First-principles data

Task: estimate the HSE12s+SOC result for platinum digermanide [Fm3̄m, No. 225] (lattice parameters set to PtSn₂ values) (remark: without LO-TO splitting).
Answer: ω_max(Γ) 88 cm^-1

Task: estimate the TASK result for CrF₆GeIn [P3, No. 143] (-1.5% uniaxial deformation along [112̄0]).
Answer: maximum spin magnetic moment on a single atom 3.054 Bohr magnetons

Task: estimate the HSE06+D3(BJ) result for PtSSe [P3m1, No. 156] (under 2 GPa pressure).
Answer: calculated band-gap energy 0.00 eV

Task: estimate the HSE06 result for Li2CdSnTeSe3 [Cm].
Answer: ρ 4.566 g/cm^3, ⟨dNN⟩ 2.581 Å, a-axis lattice constant 8.617 Å, lattice constant b 8.467 Å, c 7.412 Å and conventional-cell β 124.9 degrees

Q: What does HSE06 give for ZrSnSe3Te [P3m1] (on the lattice of ZrPtSe3Te)?
A: The calculated band-gap energy is 0.00 eV.

Q: What does PBEsol give for Rb2ThCl4IBr [Cm] (remark: doubtful)?
A: The hole effective mass (harmonic mean over directions) is 4.054 m_e.

Q: What does SevenNet-0 (machine-learned potential) give for Ag₂GaSr [R3̄m, No. 166] (+0.8% uniaxial deformation along [11̄00])?
A: The V/N is 25.1 Å3/atom.

In experiments on Bi2O2Se (I4/mmm), the volume is 18.49 Å³/atom (diffraction).
Q: What does r2SCAN give for Bi2O2Se [I4/mmm]?
A: The V/N is 18.6 Å3/atom.

Q: What does PBEsol give for Au₃NbSe₄ [P4̄3m, No. 215]?
A: The frequency of the lowest Γ-point optical mode (negative values denote imaginary frequencies) is 34.52 cm^-1.

Task: estimate the MACE-MPA-0 (machine-learned potential) result for HfNbRuZn [I4/mmm, No. 139] (+1.12% [001]/[110] shear strain) (remark: doubtful: it relaxed to a cell whose proportions differ from the given one's by over 8%).
Answer: strain energy per atom 0.269 meV/atom and τ_shear 0.481 GPa

Task: estimate the HSE06 result for MoO₄Sn [P2₁3, No. 198].
Answer: V/N 18.0 Å3/atom

Task: estimate the HSE06 result for ScZrTaO6 [P42nm] (+2.4% biaxial strain in the (001) plane, other dimensions held).
Answer: calculated lowest direct bandgap 4.912 eV and mean in-plane stress σ∥ (positive = tensile) 9.638 GPa

Q: What does BEEF-vdW give for W2IrRh5 [Amm2]?
A: The DOS near EF (about ±0.4 eV) is 0.750 states/eV per atom and the E_mix (ref. WIr₃ and WRh₃, both P63/mmc) is -5.386 meV/atom.

Task: estimate the BEEF-vdW result for Mg2CuGaTe4 [I-42m].
Answer: E_form -0.56 eV/atom

Q: What does r2SCAN give for Bi2S2Se [Immm]?
A: The E_form is -0.37 eV/atom.

Task: estimate the OFR2 result for Ta2BeNb3 [R-3m].
Answer: E_form 0.15 eV/atom